Simulation summary

PBE predicts that Ba2TiRuO6 in Amm2 (remark: doubtful) has a largest spin moment on one atom of 0.453 μB.
PBE gives hexagonal NbB2 (+1.5% [1-100] uniaxial strain, lateral dimensions fixed) a density of states within about 0.2 eV of the Fermi level of 0.343 states/eV per atom, a mean Fermi velocity of 8.046 10⁵ m/s, an energy relative to the unstrained cell of 3.840 meV/atom and a uniaxial stress, positive in tension of 8.459 GPa.
r2SCAN gives Ba3SnTi2O9 in Cmmm a density of 6.465 g/cm³, a mean distance to the nearest neighbour of 2.154 Å, a lattice constant a of 5.708 Å, a lattice constant b of 17.12 Å, a lattice constant c of 4.049 Å and a mean distance from the Sn site to its 6 nearest neighbours of 2.061 Å.
PBEsol predicts that TiSi3C4 in P-4m2 (under uniaxial strain of +2.4% in the [001] direction) has an energy relative to the unstrained cell of 5.236 meV/atom and a uniaxial stress, positive in tension of 6.616 GPa.
PBE+D3 predicts that CsRbBr2 in R-3m has a volume of 48.1 Å³/atom.
MACE-MPA-0 (machine-learned potential) predicts that Cu3AsS4 in P-43m has a volume of 22.6 Å³/atom. Experiment gives Cu3AsS4 (Pmn21) a volume of 18.46 Å³/atom (diffraction).
MACE-MPA-0 (machine-learned potential) gives Ru3NiSi8 in Pmmm (remark: doubtful: it relaxed to a cell whose proportions differ from the given one's by over 8%; without LO-TO splitting) a top optical phonon of 395 cm-1.
PBE gives LaRu3Si2 in P6/mmm (-3% uniaxial strain along [0001]) (remark: without LO-TO splitting) a top optical phonon of 420 cm-1.
GFN1-xTB (tight binding) predicts that Mo3WS8 in Imm2 (under biaxial strain of +2% in the (010) plane, other dimensions fixed) (remark: doubtful: it relaxed to a cell whose proportions differ from the given one's by over 8%) has a theoretical band gap of 0.71 eV.
r2SCAN predicts that Rb3Bi in Fm-3m (under 2 GPa) has a volume of 40.0 Å³/atom.
LDA (VWN) predicts that fluorite-type CoSi2 in Fm-3m (+2% uniaxial strain along [111]) has a theoretical band gap of 0.00 eV.
r2SCAN gives Pb2BiTaO6 in P4/mmm a density of states within about 0.2 eV of the Fermi level of 0.150 states/eV per atom.